{"compound": "trigonal AgAlTe2 (silver aluminum telluride)", "space_group": "P-3m1", "system": "+1.5% isotropic strain within the (0001) plane", "method": "PET-OMat-S (machine-learned potential)", "average volume per atom [Å³ per atom]": 26, "lab value": "unstrained AgAlTe2 (I-42d): volume = 29.31 Å³/atom (diffraction)"}
{"compound": "monoclinic H2CdO2", "system": "-2% strain applied along the [100] axis", "method": "LDA", "strain energy [meV per atom]": 0.493, "uniaxial stress (+ tensile, − compressive) [GPa]": -0.689}
{"compound": "tetragonal NbP (niobium phosphide)", "space_group": "I4_1md", "method": "revPBE", "average volume per atom [Å³ per atom]": 16}
{"compound": "Nowotny–Juza lithium zinc nitride", "system": "+1.6% isotropic strain within the (110) plane", "method": "PW91", "lowest optical phonon frequency at Γ (imaginary shown as negative) [cm⁻¹]": 283.3}